Calculated properties

Au1 Br1 (#141) by AM05 → mean electron mass 0.85 m_e
Al2 As1 P1 (#156), +1.5% strain along the [11-20] axis, no transverse cell relaxation by r2SCAN → lowest optical phonon at the zone centre (negative if imaginary) 52.84 cm⁻¹, mean electronic relative permittivity 7.823, long-wavelength refractive index (mean over directions) 2.797
O6 Pb2 Sn1 Zr1 (#225) by PBE → energy of formation -1.90 eV/atom
Cd1 Mg2 O3 (#12) by PBEsol (remark: doubtful) → hole mass (harmonic mean over directions) 1.732 m_e
Hf2Ti2CrC5 (R-3m), +1% biaxial strain in the (0001) plane by PBEsol → strain normal to the (0001) plane -0.606 %
SnO2 (Pccn) by r²SCAN0 → calculated band gap 3.28 eV; vs measured: SnO2 (P42/mnm): band gap 3.7 eV (n-type)
C2 Ge1 Nb1 (#186), external pressure of 6 GPa by r2SCAN (remark: doubtful) → density of states at the Fermi level 0.389 states/eV per atom
Nowotny–Juza LiZnP, uniaxially strained by +0.5% along [001] by PBEsol → density 3.771 g/cm³, mean distance to the nearest neighbour 2.454 Å, shortest distance from Zn to its first shell of neighbours 2.454 Å, longest distance from Zn to its first shell of neighbours 2.454 Å
Al1 Co1 Mn1 Ta1 (#216) by WC (remark: without LO-TO splitting) → top optical phonon 342 cm-1
S5 Se3 Sn4 (#160) by PBE → calculated smallest direct gap 0.575 eV; vs measured: SnS1.25Se0.75 (alloy, P-3m1): optical gap 1.71 eV (300 K, piezoreflectance)
Al2 Bi3 O9 Ti1 (#123) by PBEsol → energy of formation -2.14 eV/atom
Ag1 Na1 O1 (#139), uniaxially strained by -1% along [001] by PBE → lowest optical phonon at the zone centre (negative if imaginary) 56.22 cm⁻¹, mean electronic relative permittivity 4.481, long-wavelength refractive index (mean over directions) 2.117
W2S3Se (P3m1), -1.2% biaxial strain in the (0001) plane by PBE+D3(BJ) → lattice constant a 3.146 Å, lattice constant c 12.34 Å, density 8.520 g/cm³, mean distance to the nearest neighbour 2.423 Å, shortest distance from Se to its first shell of neighbours 2.521 Å, longest distance from Se to its first shell of neighbours 2.521 Å
Bi3Sb (Pm) by MACE-MPA-0 (machine-learned potential) → shear modulus (Hill average) 9.46 GPa, Young's modulus (Hill average) 25.80 GPa, Poisson's ratio (Hill average) 0.364, longitudinal speed of sound in a polycrystal 2.261 km/s, transverse speed of sound in a polycrystal 1.047 km/s, elastic Debye temperature 106.3 K
O6 Si2 Sn1 (#21) by mBJ → mean electron mass 0.82 m_e
NiAs-type CrTe (P63/mmc), -3% biaxial strain in the (0001) plane, other dimensions held by BLYP → net moment 1.96 μB/atom; vs measured: unstrained CrTe (P63/mmc): saturation moment per atom 1.2 μB (extrapolated to 0 K)
Br2 Mn1 (#12), external pressure of 1.5 GPa by vdW-DF-C09 → largest spin moment on one atom 4.394 μB; vs measured: Br2 Mn1 (trigonal, P-3m1) at ambient pressure: ordered moment 5 μB (for Mn, 1.35 K)
C2 Ta1 Zr1 (#166), +2% strain along the [0001] axis, no transverse cell relaxation by PBEsol → density of states within about 0.2 eV of the Fermi level 0.290 states/eV per atom, mean Fermi velocity 7.168 10⁵ m/s, energy relative to the unstrained cell 7.326 meV/atom, uniaxial stress, positive in tension 10.09 GPa
Ag1 Cl5 Li4 (#71) by PW91 → energy of formation -1.79 eV/atom
α-LiFeO2-type LiInO2 by PBE+D3(BJ) → calculated smallest direct gap 2.645 eV
K3 Nb1 O9 Ta2 (#123) by r2SCAN → elastic constant C33 448.7 GPa, elastic constant C44 105.5 GPa
Cr2 N2 Nb1 Ti1 (#99) by PET-OMat-S (machine-learned potential) → shear modulus (Hill average) 144.5 GPa, Young's modulus (Hill average) 365.4 GPa, elastic constant C11 436.3 GPa, elastic constant C12 183.0 GPa, elastic constant C13 156.8 GPa, elastic constant C33 459.9 GPa
InGaNSb (R3m), +2.4% biaxial strain in the (0001) plane, other dimensions held by MACE-MPA-0 (machine-learned potential) → energy relative to the unstrained cell 9.187 meV/atom, mean in-plane stress, positive in tension 2.649 GPa
Cu6AlSn (Pmm2) by PBEsol → lattice constant a 4.239 Å, lattice constant b 5.317 Å, lattice constant c 4.589 Å, density 8.461 g/cm³, mean distance to the nearest neighbour 2.559 Å, shortest distance from Sn to its first shell of neighbours 2.659 Å